Compound & Symmetry & System & lab value & Functional & Remark & Result \\
\hline
orthorhombic GaN$_3$Sc$_2$ & No. 71 & - & - & GGA-PBE & - & average volume per atom 11.0 Å^3/atom \\
MgSnO2 & P21/m & +1% uniaxial strain along [010] & - & GGA-PBEsol & - & longest Mg–neighbour distance in the first coordination sphere 2.015 angstrom; mean transverse strain ε$_{trans}$ -0.206 % \\
Ga2Al2AsSb3 & R3m & -2.25% uniaxial strain along [0001], other dimensions held & - & GGA-PBEsol & - & conduction-band effective mass 0.18 mₑ \\
RuGe & P63/mmc & started as wurtzite & - & PET-OMat-S (machine-learned potential) & - & average volume per atom 18.9 Å^3/atom \\
In3AlB2N6 & Cm & - & - & DFT-LDA & doubtful: it includes the strain energy of another functional's geometry & ΔH$_f$ -0.38 eV per atom \\
HfSSe & P3m1 & - & - & PET-MAD-S 1.6+D3(BJ) (machine-learned potential) & without LO-TO splitting & maximum zone-center phonon frequency (no LO-TO splitting) 302 cm^-1 \\
vanadium ditelluride & - & 2D sheet & - & DFT-LDA & - & magnetic moment 0.27 μB/atom \\
orthorhombic BaCa$_2$O$_9$Ti$_3$ & No. 65 & - & - & r²SCAN & - & average volume per atom 11.9 Å^3/atom \\
tetragonal Al$_2$CuMn & No. 123 & - & - & PET-OMat-S (machine-learned potential) & - & average volume per atom 13.2 Å^3/atom \\
AgAlC2O6 & R-3 & - & - & DFT-LDA & - & average volume per atom 9.7 Å^3/atom \\
cubic sodium hexafluoroarsenate & No. 225 & on the lattice of NaPF6 & - & AM05 & - & conduction-band effective mass 0.97 mₑ \\
TiSn3S8 & Pm & - & - & rev-vdW-DF2 & - & average volume per atom 22.2 Å^3/atom \\
orthorhombic B$_4$Hf$_3$Ti & No. 65 & at 6 GPa & - & r²SCAN & - & average volume per atom 13.0 Å^3/atom \\
trigonal CsNb$_2$O$_8$V & No. 147 & - & - & PBE+U & - & magnetic moment 0.00 μB/atom \\
trigonal La$_2$O$_6$ScY & No. 164 & - & - & r²SCAN & - & ΔH$_f$ -3.44 eV per atom \\
orthorhombic Mn$_2$O$_{13}$V$_4$ & No. 69 & - & - & r²SCAN & - & maximum local spin moment 3.560 μ_B \\
CdI2-type titanium ditelluride & - & +2% biaxial strain in the (0001) plane & - & PBE+D3(BJ) & - & lowest optical-branch frequency at the BZ center (negative for an imaginary mode) 101.2 cm^-1 \\
tetragonal AsLa$_2$O$_2$ & No. 139 & - & - & GGA-PBEsol & - & average volume per atom 20.7 Å^3/atom \\
paraelectric strontium bismuth tantalate & No. 139 & -3% biaxial strain in the (001) plane & - & PET-OMAD-S (machine-learned potential) & - & E$_{strain}$ 27.63 meV/atom; average in-plane stress (σ$_{xx}$ + σ$_{yy}$)/2 (tensile > 0) -11.31 GPa \\
RbGaCuN2 & P-4m2 & +2% uniaxial strain along [001] & - & GGA-PBE & - & average volume per atom 18.5 Å^3/atom \\
tetragonal Ru$_2$TiW & No. 123 & - & - & r²SCAN & - & ΔH$_f$ -0.30 eV per atom \\
orthorhombic CHf$_2$N$_2$Nb & No. 44 & - & - & LAK & doubtful: it includes the strain energy of another functional's geometry & ΔH$_f$ -1.42 eV per atom \\
Sn4Se5Te3 & Cm & - & - & PBE+D3(BJ) & - & D(E) averaged from about 0.4 eV below to about 0.4 eV above E$_F$ 0.296 states/eV per atom \\
tetragonal hafnium silicate & No. 115 & - & HfSiO4 (hafnon (zircon type), I41/amd): density 6.97 g/cm³ & GGA-PBE & - & ρ$_{calc}$ 7.144 g/cc; mean nearest-neighbour (NN) spacing 1.880 angstrom; lattice parameter a 3.330 angstrom; mean distance between the silicon site and the 4 closest atoms 1.814 angstrom \\
In5BN6 & P31m & - & - & PET-OMat-S+D3(BJ) (machine-learned potential) & - & single-crystal elastic constant C44 63.03 GPa \\
PtS$_2$Se$_2$Zr & - & 2D sheet, +3% uniaxial strain in its plane, at right angles to a shortest lattice vector, other dimensions held & - & revPBE & doubtful & valence band maximum below the vacuum level 5.34 eV \\
monoclinic CdO$_3$Zn$_2$ & No. 8 & -1.5% uniaxial strain along [100] & - & PBE+D3 & - & calculated energy gap 0.38 eV \\
C15 Laves phase BaPd2 & Fd-3m & - & - & GGA-PBE & - & average volume per atom 22.1 Å^3/atom \\
NbW2MoSe8 & P-6m2 & - & - & GGA-PBE & doubtful: it includes the strain energy of another functional's geometry & ΔH$_f$ -0.62 eV per atom \\
rhombohedral antimony selenide & No. 166 & - & Sb2Se3 (Pnma): volume 26.92 Å³/atom (diffraction) & r2SCAN+D4 & - & average volume per atom 27.3 Å^3/atom \\
hexagonal MoReS$_4$ & No. 187 & at 2 GPa & - & optB88-vdW & - & calculated energy gap 0.00 eV \\
orthorhombic Mo$_2$S$_3$Se & No. 31 & - & - & rev-vdW-DF2 & - & ΔE relative to the Pmm2 configuration -2.798 meV/atom \\